Simulation summary

At the DFT-PBEsol level, Ba2YTaO6 [Fm-3m] shows a volume of 14.9 Å³ per atom.
At the PBEsol+D3(BJ) level, In2GaAl3N6 [P3m1, trigonal] shows a calculated band gap of 1.06 eV.
According to PET-OMat-S (machine-learned potential), TaNb2Ru9 [Cmmm] (+1.6% biaxial strain in the (100) plane, other dimensions held) has an energy relative to the unstrained cell of 13.15 meV/atom and a mean in-plane stress, positive in tension of 8.559 GPa.
At the DFT-PBEsol level, YbSi [Cmcm, orthorhombic] (ε_[100] = -0.8%, uniaxial) shows a density of states within about 0.2 eV of the Fermi level of 0.414 states/eV per atom, a mean Fermi velocity of 3.847 10⁵ m/s, an energy relative to the unstrained cell of 0.403 meV/atom and a uniaxial stress, positive in tension of -0.682 GPa.
At the DFT-PBE level, Nb8C5N [Cmmm, orthorhombic] (-0.5% (010) biaxial strain) shows a calculated band gap of 0.00 eV.
At the DFT-PBEsol level, AgCuCoSn [F-43m, cubic] (at 7.5 GPa) shows a lattice constant a of 6.070 Å, a density of 10.37 g/cm³, a mean distance to the nearest neighbour of 2.629 Å, a shortest distance from Ag to its first shell of neighbours of 2.629 Å, a longest distance from Ag to its first shell of neighbours of 2.629 Å and a change in volume of -4.782 %.
In the lab, TiSi2 (Fddd) shows a = 4.8, b = 8.268, c = 8.552 Å (diffraction, on the paper's own axes). In the lab, TiSi2 (Fddd) at ambient pressure shows a density of 4.13 g/cm³ (pycnometry). At the DFT-PBEsol level, C54 TiSi2 [Fddd] (at 6 GPa) shows a lattice constant a of 4.702 Å, a lattice constant b of 8.064 Å, a lattice constant c of 8.415 Å, a density of 4.331 g/cm³, a mean distance to the nearest neighbour of 2.496 Å and a shortest distance from Si to its first shell of neighbours of 2.491 Å.
At the DFT-PBEsol level, ordered Ba0.5Ca0.5TiO3 [P4/mmm, tetragonal] (ε_[110] = -0.5%, uniaxial) (remark: doubtful) shows a hole mass (harmonic mean over directions) of 1.178 m_e.
At the DFT-PBE level, Sr2ZrFeO6 [Fm-3m, cubic] (ε_[110] = -0.8%, uniaxial) shows a volume of 12.4 Å³ per atom.
According to DFT (r2SCAN), PbGa2H2 [P-3m1, trigonal] has a density of states within about 0.2 eV of the Fermi level of 0.145 states/eV per atom.
According to EAM (force field), ordered W0.5Mo0.5 [Cmme, orthorhombic] (ε_biax = +1.6% in the (001) plane, all other strains zero) has an energy relative to the unstrained cell of 16.13 meV/atom and a mean in-plane stress, positive in tension of 9.806 GPa.
At the DFT-PBEsol level, ordered PbS0.25Se0.75 [Pmm2, orthorhombic] shows a volume of 27.7 Å³ per atom.